Calculations on Fe3Co3Pd2 (#99) (at a pressure of 3 GPa) with MACE-MPA-0 (machine-learned potential) yield a volume of 13 Å³ per atom.
Calculations on CaPt4In2Sn (#166) with DFT (r2SCAN) (remark: doubtful: it relaxed to a cell whose proportions differ from the given one's by over 8%; without LO-TO splitting) yield a top optical phonon of 210 cm⁻¹.
With DFT (r2SCAN), we obtain for Ba2SrI6 (#189) (uniaxial [11-20] strain of -0.8%) an energy relative to the unstrained cell of 0.229 meV/atom and a uniaxial stress, positive in tension of -0.207 GPa.
Calculations on Cd2Ge2Sb3P (#5) (at the lattice parameters of Zn2Ge2Sb3P) with HISS+SOC yield a theoretical smallest direct gap of 1.077 eV.
Calculations on CH4N2Se (#113) (+2% isotropic strain within the (001) plane) with HSE06+D3 yield a volume of 14 Å³ per atom.
With DFT (LDA), we obtain for Nb2RuMo (#123) a density of states within about 0.2 eV of the Fermi level of 0.481 states/eV per atom and a mean Fermi velocity of 4.020 10⁵ m/s.
With MACE-MPA-0 (machine-learned potential), we obtain for Au2NiSn (P4/mmm) a shear modulus (Hill average) of 16.83 GPa, a Young's modulus (Hill average) of 47.70 GPa, an elastic constant C11 of 94.42 GPa, an elastic constant C12 of 82.14 GPa, an elastic constant C13 of 90.76 GPa and an elastic constant C33 of 217.7 GPa.
With hybrid DFT (HSE06), we obtain for Ti3WCu2 (#123) (remark: doubtful: it includes the strain energy of another functional's geometry) an energy of formation of 0.0 eV per atom.
Calculations on Mn6Ga2C (#225) with PBEsol+SOC yield a density of states within about 0.2 eV of the Fermi level of 0.650 states/eV per atom, a largest spin moment on one atom of 1.922 μB and a largest orbital moment on one atom, in size of 0.023 μB.
With DFT (LDA), we obtain for YAg2Ga2 (#139) (at the lattice parameters of YAg2Al2) a density of states within about 0.2 eV of the Fermi level of 0.470 states/eV per atom.
With DFT-PBEsol, we obtain for LuAgSe2 (#113) a volume of 23 Å³ per atom.
With DFT-PBEsol, we obtain for DyRuNi (Imma) (-3.6% biaxial strain in the (100) plane) a volume of 15 Å³ per atom.
With PET-OMat-S (machine-learned potential), we obtain for AgLiWO4 (I-4) a lowest optical phonon at the zone centre (negative if imaginary) of 49.38 cm⁻¹.
Experiment gives unstrained BaAg2Ge2 (ThCr2Si2 type, I4/mmm) a = 4.58, c = 10.69 Å. Calculations on BaAg2Ge2 (#139) (uniaxial [100] strain of +0.8%) with DFT (r2SCAN) yield a lattice constant c of 10.68 Å, a density of 7.183 g/cm³, a mean distance to the nearest neighbour of 2.791 Å, a shortest distance from Ge to its first shell of neighbours of 2.508 Å, a longest distance from Ge to its first shell of neighbours of 2.729 Å and a mean transverse strain of -0.207 %.
With PET-OMat-S (machine-learned potential), we obtain for CsHg2TlTe4 (I222) a shear modulus (Hill average) of 4.31 GPa, a Young's modulus (Hill average) of 11.02 GPa, a Poisson's ratio (Hill average) of 0.278, a longitudinal speed of sound in a polycrystal of 1.561 km/s, a transverse speed of sound in a polycrystal of 0.866 km/s and an elastic Debye temperature of 80.70 K.
Calculations on MnPd3Au4 (Immm) with MACE-MPA-0 (machine-learned potential) yield an energy of formation of -0.2 eV per atom.
With PET-OMat-S (machine-learned potential), we obtain for Hf4InGa (#65) (uniaxial [010] strain of +1.2%) a volume of 21 Å³ per atom.
With hybrid DFT (HSE06), we obtain for Cs2Rb2Mg4Sb3As (#107) (at the lattice parameters of Cs2K2Mg4Sb3As) an elastic constant C13 of 12.57 GPa, an elastic constant C33 of 25.79 GPa, an elastic constant C44 of 8.79 GPa, a Poisson's ratio (Hill average) of 0.239, a longitudinal speed of sound in a polycrystal of 3.133 km/s and a transverse speed of sound in a polycrystal of 1.834 km/s.
Calculations on Ga2Al2NSb3 (Cm) with PET-OMat-S (machine-learned potential) yield a volume of 24 Å³ per atom.
Calculations on KZnCl3 (Pm-3m) with hybrid DFT (HSE06) yield a theoretical band gap of 3.0 eV.
Measurements on Li2RhGa (F-43m) find a volume of 13.72 Å³/atom (diffraction). Calculations on Li2RhGa (#216) with rev-vdW-DF2 yield a volume of 13 Å³ per atom.
With DFT-PBEsol, we obtain for Ti2TaMoGeSi (#6) a density of states within about 0.4 eV of the Fermi level of 0.687 states/eV per atom.
With vdW-DF-cx, we obtain for MgZnSSe (#10) (at a pressure of 9 GPa) a density of states within about 0.2 eV of the Fermi level of 0.163 states/eV per atom.
Calculations on RbAgSiCl6 (#149) with hybrid DFT (HSE06) yield a theoretical smallest direct gap of 4.298 eV.
With HSE12, we obtain for TlPtAsO6 (P312) a theoretical band gap of 2.1 eV.
With hybrid DFT (HSE06), we obtain for La2FeIr4Sn3 (#115) (at the lattice parameters of La2FeIr4Ge3) a net moment of 0.3 μB per atom.
Calculations on AgCuHgGeSe4 (#40) with hybrid DFT (HSE06) (remark: doubtful: it includes the strain energy of another functional's geometry) yield an energy of formation of -0.2 eV per atom.
In experiments on U3Si (I4/mcm), the band gap is 0 eV (metallic, no gap). Calculations on U3Si (Pm-3m) with PBEsol+SOC yield a theoretical band gap of 0.0 eV.
Calculations on CaIrO3 (P6322) (+1.5% biaxial strain in the (0001) plane, other dimensions held) with DFT (r2SCAN) yield a density of states within about 0.2 eV of the Fermi level of 0.559 states/eV per atom, an energy relative to the unstrained cell of 4.325 meV/atom and a mean in-plane stress, positive in tension of 3.190 GPa.
Calculations on AuSi4Sb2 (#12) (-2% isotropic strain within the (001) plane) with DFT-PBEsol yield a volume of 21 Å³ per atom.
With PBEsol+D3(BJ), we obtain for Al6NP4As (#156) (at a pressure of 6 GPa) a theoretical smallest direct gap of 0.247 eV.
With DFT (r2SCAN), we obtain for Mn7Ge (#225) a density of 6.253 g/cm³, a mean distance to the nearest neighbour of 2.779 Å, a lattice constant a of 7.860 Å and a mean distance from the Mn site to its 12 nearest neighbours of 2.779 Å.